## MgSc2HfO6 (R3)
HSE06 results
calculated band gap: 6.4 eV

## Al2STe2 (C2/m)
rev-vdW-DF2 results
mean atomic volume: 30 Å^3/atom

## Cd$_2$SbCl (R3m), at the lattice parameters of Cd$_2$AsCl
r2SCAN results
average nearest-neighbor distance: 2.665 Å
mean Sb-site bond distance (CN = 4): 2.638 Å

## Ta$_3$Au$_5$ (P4/mmm)
rSCAN results
remark: doubtful: it includes the strain energy of another functional's geometry
heat of formation: 0.0 eV per atom

## Co7Al (Fm-3m), +1.6% biaxial strain in the (001) plane, other dimensions held
SevenNet-l3i5 (machine-learned potential) results
E(ε) − E(0): 5.875 meV/atom
⟨σ$_∥$⟩ (tension positive): 5.196 GPa

## TiNi$_2$ (Fd$\bar{3}$m)
r2SCAN results
heat of formation: -0.3 eV per atom

## Sr$_4$Ag$_3$Sn (Pmm2), +1% isotropic strain within the (001) plane
PBEsol results
mean atomic volume: 32 Å^3/atom

## Gd2Pd6In (P-3m1)
SOGGA results
remark: doubtful
density of states N(E) averaged over approximately E$_F$ ± 0.2 eV: 0.387 states/eV per atom

## In7As4Sb3 (R3)
PBEsol results
elastic stiffness constant C$_{44}$: 20.49 GPa
Poisson's ratio (Voigt–Reuss–Hill average): 0.297
empirical Vickers hardness estimate: 3.510 GPa
aggregate compressional wave velocity V$_P$: 3.772 km s⁻¹
transverse acoustic velocity v$_T$ in polycrystalline form: 2.028 km s⁻¹
Debye temperature from elastic wave velocities: 215.0 K

## 2H-molybdenum(IV) telluride, shear strain of +4.5% between the [11$\bar{2}$0] and [0001] directions
HSE06 results
calculated min. direct gap: 1.443 eV
measured: unstrained MoTe2 (P63/mmc): smallest direct gap = 1.03 eV (room-temperature photoluminescence)

## Be$_2$CdSe$_3$ (Cc)
PET-OMAD-S+D3(BJ) (machine-learned potential) results
remark: without LO-TO splitting
top zone-centre optical mode: 540 cm⁻¹

## C$_6$H$_8$Br$_2$N$_2$Ni (P2/c)
rVV10 results
mean atomic volume: 12 Å^3/atom

## Nb$_3$WFe$_2$ (P4/mmm), ferromagnetic order
r2SCAN results
a: 3.158 Å
c: 9.347 Å
crystal density: 10.23 g/cc
average nearest-neighbor distance: 2.714 Å

## V7Cu (I4/mmm)
vdW-DF2 results
calculated band gap: 0.0 eV

## C$_2$H$_7$N$_3$Se$_2$ (P$\bar{1}$)
LDA results
calculated band gap: 1.0 eV

## AcLaTl$_2$Te$_3$Se (Cm), ordered Cm structure with 50% unlike-atom pairs
HSE06 results
relative energy E$_{rel}$ (reference: Pm ordering): 4.345 meV/atom